Simulation summary

Calculations on Sc₃CoGa₃Ge₂ (P-62m) with MACE-MPA-0 (machine-learned potential) yield a V/N of 17 Å³ per atom.
With hybrid DFT (HSE06), we obtain for MgNa₂SnS₄ (I-4) (remark: doubtful: it relaxed to a cell whose proportions differ from the given one's by over 8%) an elastic Debye temperature θD of 228.6 K.
Calculations on BaPtCdGa₂ (I-4m2) (uniaxial strain ∥ [110]: -1.5%) with SCAN yield an electronic density of states near the Fermi level (within about 0.2 eV) of 0.604 states/eV per atom.
With HSE06+D3(BJ), we obtain for cinnabar-type HgSe (P3221) (+3.6% shear strain between [11-20] and [1-100]) a strong-absorption onset (α = 10 μm⁻¹) of 2.652 eV, a R(589 nm) of 31.49 %, a n(589 nm) of 3.552, an absorption index k at 589 nm of 0.132, a n(193 nm) of 1.221 and an absorption index k at 193 nm of 2.036. In experiments on unstrained HgSe (F-43m), the refractive index is 3.46 (at 589 nm).
Calculations on scandium oxyiodide (C2/m) (under biaxial strain of -3% in the (100) plane) with r2SCANh yield a calculated lowest direct band-gap energy E_dir of 3.282 eV.
With DFT (r2SCAN), we obtain for Ru2PdNiSiGe3 (Cm) a ΔEf of -0.4 eV/atom.
Calculations on Zr₃ScPt₄Pd₈ (I4/mmm) with r2SCAN+SOC (remark: doubtful: it includes the strain energy of another functional's geometry) yield a ΔEf of -1.0 eV/atom.
Calculations on Cr4TlGa (P4/nmm) with r2SCAN+rVV10 (remark: doubtful) yield a spin polarization ratio near the Fermi energy of -1.59 % and a highest spin magnetic moment among all atomic sites of 3.237 Bohr magnetons.
Calculations on ordered Si₀.₅Ge₀.₅O₂ (P2₁/c) with SCAN yield an electron band mass of 0.38 m₀.
With DFT (r2SCAN), we obtain for MgCd₂Hg₂Se₅ (Imm2) a V/N of 29 Å³ per atom.
Calculations on ZrCoNi₆ (P4/mmm) with hybrid DFT (HSE06) yield an electronic density of states near the Fermi level (within about 0.2 eV) of 0.304 states/eV per atom, a spin polarization ratio near the Fermi energy of -60.97 % and a highest spin magnetic moment among all atomic sites of 2.367 Bohr magnetons.
With TPSS, we obtain for IrAuS₄ (P2/m) (under biaxial strain of +0.75% in the (001) plane) a calculated energy gap of 0.6 eV.
Calculations on C₁₀H₁₂P₂O₄ (P-1) with r2SCAN+D3(BJ) yield a V/N of 10 Å³ per atom.
With DFT (LDA), we obtain for Pt₂VNiGe₂ (P-4m2) a total magnetic moment per atom of 0.2 μ_B/atom.
With DFT (LDA), we obtain for C₄H₁₂Br₄FeAs (F-43m) (at 2 GPa) an electron band mass of 6.41 m₀.
Calculations on CdSn₄Se₅ (I4/m) (under biaxial strain of +1.5% in the (001) plane) with hybrid DFT (HSE06) yield a calculated energy gap of 0.2 eV.
With DFT (PBEsol), we obtain for TaNbPt4 (P-3m1) (remark: without LO-TO splitting) a top zone-centre optical mode of 295 cm⁻¹.
Calculations on B1 neptunium monoselenide with PBEsol+SOC yield an electronic density of states near the Fermi level (within about 0.2 eV) of 2.937 states/eV per atom, a highest spin magnetic moment among all atomic sites of 3.205 Bohr magnetons and a largest magnitude of the atomic orbital moment μL of 3.038 Bohr magnetons. Experimentally, it has an ordered moment of 1.3 μB (for Np).
Calculations on yttrium monoxide (Fm-3m) with AM05 yield a calculated energy gap of 0.0 eV.
With rVV10, we obtain for C₈H₁₈N₂S₄ (C2/m) a ΔEf of -0.2 eV/atom.
Calculations on Al₂InAs₃ (Cmc2₁) with DFT (r2SCAN) yield a V/N of 25 Å³ per atom.
With rVV10, we obtain for Fe₃Au₈ (C2/m) (spin-polarized, FM) a total magnetic moment per atom of 0.8 μ_B/atom.
With DFT (LDA), we obtain for V₃Cr₅ (P4/mmm) an electronic density of states near the Fermi level (within about 0.2 eV) of 0.613 states/eV per atom.
With r2SCAN-L, we obtain for Al₂Cu (I4₁/amd) a V/N of 15 Å³ per atom. Experimentally, Al2Cu (I4/mcm) has a volume of 14.96 Å³/atom (diffraction).